Calculated properties

rhombohedral calcium aluminum zirconium oxide CaAl2ZrO6 [R32] was studied in PBE, where its density equals 4.616 g/cm³, its mean distance to the nearest neighbour equals 1.951 Å, its lattice constant a equals 5.254 Å, its lattice constant c equals 12.70 Å and its mean distance from the Ca site to its 12 nearest neighbours equals 2.646 Å.

Within PBE, fluorite-type ScH2 [Fm-3m] is found to have a density of 2.860 g/cm³, a mean distance to the nearest neighbour of 2.069 Å, a lattice constant a of 4.778 Å and a mean distance from the Sc site to its 8 nearest neighbours of 2.069 Å. Measurements on it find a density of 2.851 g/cm³ (CaF2 type, 298 K) and a = 4.785 Å (cubic).

TiO2(B) was studied in PBE, where its density equals 3.620 g/cm³, its mean distance to the nearest neighbour equals 1.866 Å, its lattice constant a equals 12.29 Å, its lattice constant b equals 3.763 Å, its lattice constant c equals 6.627 Å and its β of the conventional cell equals 107.0 °. Experimentally, TiO2 (C2/m) has a density of 3.73 g/cm³ (TiO2(B), monoclinic) and a = 12.179, b = 3.741, c = 6.525 Å (powder, diffraction, on the paper's own axes).

CaCu5-type YNi5 was studied in PBEsol, where its density equals 8.127 g/cm³, its mean distance to the nearest neighbour equals 2.458 Å, its lattice constant a equals 4.809 Å, its lattice constant c equals 3.901 Å and its mean distance from the Y site to its 18 nearest neighbours equals 2.990 Å. In experiments on YNi5 (P6/mmm), the density is 7.76 g/cm³ (CaCu5 type, X-ray density from lattice constants) and a = 4.893, c = 3.975 Å (hexagonal).

Within PBE+D3(BJ), monoclinic Te [C2/m] is found to have a density of 6.758 g/cm³, a mean distance to the nearest neighbour of 3.129 Å, a lattice constant c of 5.529 Å, a β of the conventional cell of 90.28 ° and a shortest distance from Te to another atom of 3.129 Å. In experiments on Te (hexagonal-rhombohedral, P3121), the density is 6.25 g/cm³.

monoclinic niobium platinum nickel silicide NbPtNi2Si4 [Pm] was studied in PBEsol, where its density equals 7.700 g/cm³, its mean distance to the nearest neighbour equals 2.329 Å, its lattice constant a equals 5.100 Å, its lattice constant b equals 3.491 Å, its lattice constant c equals 6.454 Å and its β of the conventional cell equals 103.7 °.

rhombohedral calcium iron oxide CaFe4O8 [R-3m] was studied in PBE, where its density equals 4.243 g/cm³, its mean distance to the nearest neighbour equals 1.954 Å, its lattice constant a equals 5.624 Å, its lattice constant c equals 16.78 Å and its mean distance from the Fe site to its 6 nearest neighbours equals 1.922 Å.

Within LDA, Li3Mg [Fm-3m] is found to have a density of 0.992 g/cm³, a mean distance to the nearest neighbour of 2.906 Å, a lattice constant a of 6.711 Å and a mean distance from the Mg site to its 8 nearest neighbours of 2.906 Å.

Within PBE, rhombohedral Hf3Si3N8 [R-3m] is found to have a density of 7.907 g/cm³, a mean distance to the nearest neighbour of 1.983 Å, a lattice constant a of 5.920 Å, a lattice constant c of 15.19 Å and a mean distance from the Hf site to its first shell of neighbours of 2.101 Å.

Within rev-vdW-DF2, cubic GeSe [F-43m] is found to have a density of 4.029 g/cm³, a mean distance to the nearest neighbour of 2.728 Å, a lattice constant a of 6.299 Å and a shortest distance from Ge to another atom of 2.728 Å. As measured, GeSe (orthorhombic, Pnma) has a density of 5.6 g/cm³ (298 K).

rock-salt YP [Fm-3m] was studied in r2SCAN, where its density equals 4.343 g/cm³, its mean distance to the nearest neighbour equals 2.841 Å, its lattice constant a equals 5.681 Å and its mean distance from the P site to its 6 nearest neighbours equals 2.841 Å. As measured, it has a density of 4.388 g/cm³ (X-ray) and a = 5.661 Å (NaCl type).

Within PBE, monoclinic H4CoO2BrCl [Cm] (alternating spin-up and spin-down (010) planes) is found to have a density of 2.695 g/cm³ and a mean distance to the nearest neighbour of 1.385 Å.

dolomite-type CaB2SnO6 was studied in PBE, where its density equals 4.019 g/cm³, its mean distance to the nearest neighbour equals 1.559 Å, its lattice constant a equals 4.919 Å, its lattice constant c equals 16.35 Å and its mean distance from the Ca site to its 6 nearest neighbours equals 2.400 Å. When it is measured, the density is 4.2 g/cm³ (nordenskiöldine) and a = 4.862, c = 15.95 Å (nordenskiöldine, dolomite type, X-ray powder diffraction).

Within PBEsol, cubic Li-Mg-Tl compound Li2MgTl [Fm-3m] is found to have a density of 5.417 g/cm³, a mean distance to the nearest neighbour of 2.890 Å, a lattice constant a of 6.675 Å and a mean distance from the Tl site to its 8 nearest neighbours of 2.890 Å. Experimentally, it has a = 6.796 Å (diffraction).

Hf3Ge3Si6N16 [P1] was studied in r2SCAN, where its density equals 5.534 g/cm³, its mean distance to the nearest neighbour equals 1.768 Å, its lattice constant a equals 6.044 Å, its lattice constant b equals 8.060 Å, its lattice constant c equals 8.123 Å and its mean distance from the Hf site to its 4 nearest neighbours equals 2.021 Å.

tetragonal CSi5 [I-4m2] was studied in PBEsol, where its density equals 2.579 g/cm³, its mean distance to the nearest neighbour equals 2.160 Å, its lattice constant a equals 3.569 Å, its lattice constant c equals 15.41 Å and its mean distance from the C site to its 4 nearest neighbours equals 2.035 Å.

monoclinic ordered Mg0.25Hg0.75Te [Pm] was studied in r2SCAN, where its density equals 6.719 g/cm³, its mean distance to the nearest neighbour equals 2.822 Å, its lattice constant a equals 7.584 Å, its lattice constant b equals 4.637 Å, its lattice constant c equals 7.986 Å and its β of the conventional cell equals 90.01 °.

trigonal CdGe2Br6 [P-3m1] was studied in rev-vdW-DF2, where its density equals 4.624 g/cm³, its mean distance to the nearest neighbour equals 2.822 Å, its lattice constant a equals 4.011 Å, its lattice constant c equals 19.00 Å and its mean distance from the Br site to its 3 nearest neighbours equals 2.822 Å.

Within PBE, L12 PdCu3 [Pm-3m] is found to have a density of 9.520 g/cm³, a mean distance to the nearest neighbour of 2.636 Å, a lattice constant a of 3.728 Å and a mean distance from the Pd site to its 12 nearest neighbours of 2.636 Å. Measurements on it find a = 3.722 Å (L1_2).

Within PBE, trigonal aluminum niobium telluride AlNbTe2 [P-3m1] is found to have a density of 6.465 g/cm³, a mean distance to the nearest neighbour of 2.900 Å, a lattice constant a of 3.676 Å, a lattice constant c of 8.231 Å and a mean distance from the Al site to its 12 nearest neighbours of 3.377 Å.

double perovskite Ba2NaReO6 was studied in PBE, where its density equals 6.526 g/cm³, its mean distance to the nearest neighbour equals 2.155 Å, its lattice constant a equals 8.388 Å and its mean distance from the Re site to its 6 nearest neighbours equals 1.902 Å. In the lab, Ba2NaReO6 (Fm-3m) shows a = 8.297 Å (single crystal, single-crystal diffraction).

Ga2PSb [P-4m2] was studied in PBEsol, where its density equals 5.037 g/cm³, its mean distance to the nearest neighbour equals 2.459 Å, its lattice constant a equals 4.076 Å, its lattice constant c equals 5.796 Å and its mean distance from the P site to its 4 nearest neighbours equals 2.414 Å.

Cd3PbS2Se2 [Pm] was studied in PBE, where its density equals 5.247 g/cm³, its mean distance to the nearest neighbour equals 2.625 Å, its lattice constant a equals 7.120 Å, its lattice constant b equals 4.370 Å, its lattice constant c equals 7.802 Å and its β of the conventional cell equals 92.12 °.

Within PBEsol, trigonal ordered Ga0.5Al0.5As0.5Sb0.5 [P3m1] is found to have a density of 4.713 g/cm³, a mean distance to the nearest neighbour of 2.517 Å, a lattice constant a of 4.167 Å, a lattice constant c of 6.875 Å and a mean distance from the As site to its 4 nearest neighbours of 2.511 Å.

tetragonal aluminum tantalum oxide AlTaO4 [I-4m2] was studied in PBE, where its density equals 6.394 g/cm³, its mean distance to the nearest neighbour equals 1.951 Å, its lattice constant a equals 3.838 Å, its lattice constant c equals 9.586 Å and its mean distance from the Al site to its 4 nearest neighbours equals 1.948 Å. As measured, AlTaO4 (alumotantite, Pbcn) has a density of 7.47 g/cm³.

SeICl [R-3] was studied in PBEsol, where its density equals 3.351 g/cm³, its mean distance to the nearest neighbour equals 2.595 Å, its lattice constant a equals 17.81 Å, its lattice constant c equals 7.833 Å and its mean distance from the Se site to its first shell of neighbours equals 2.708 Å.

Within PBEsol, tetragonal bismuth ruthenium titanium oxide Bi2RuTiO6 [P4/mmm] is found to have a density of 9.155 g/cm³, a mean distance to the nearest neighbour of 2.109 Å, a lattice constant a of 5.514 Å, a lattice constant c of 3.954 Å and a mean distance from the Ti site to its 6 nearest neighbours of 1.946 Å.

Within PBE, tetragonal ordered Mg0.2Zn0.8S [I-4m2] is found to have a density of 3.573 g/cm³, a mean distance to the nearest neighbour of 2.372 Å, a lattice constant a of 3.882 Å, a lattice constant c of 27.52 Å and a mean distance from the Mg site to its 4 nearest neighbours of 2.443 Å.

monoclinic Pd-Fe compound Pd3Fe [C2/m] was studied in PBEsol, where its density equals 11.14 g/cm³, its mean distance to the nearest neighbour equals 2.649 Å, its lattice constant a equals 8.963 Å, its lattice constant b equals 2.722 Å, its lattice constant c equals 4.677 Å and its β of the conventional cell equals 101.4 °.

Within PBE, MgZnGa4O8 [F-43m] is found to have a density of 5.446 g/cm³, a mean distance to the nearest neighbour of 2.004 Å, a lattice constant a of 8.460 Å and a mean distance from the Ga site to its 6 nearest neighbours of 2.024 Å.

Within PBE, cubic Mn-Li-Sn compound MnLi2Sn [Fm-3m] is found to have a density of 4.676 g/cm³, a mean distance to the nearest neighbour of 2.786 Å, a lattice constant a of 6.434 Å and a mean distance from the Mn site to its 8 nearest neighbours of 2.786 Å.

Within PBE, tetragonal Mn-Ni-Al compound MnNi6Al [P4/mmm] is found to have a density of 7.956 g/cm³, a mean distance to the nearest neighbour of 2.517 Å, a lattice constant a of 3.574 Å, a lattice constant c of 7.094 Å and a mean distance from the Mn site to its 12 nearest neighbours of 2.520 Å.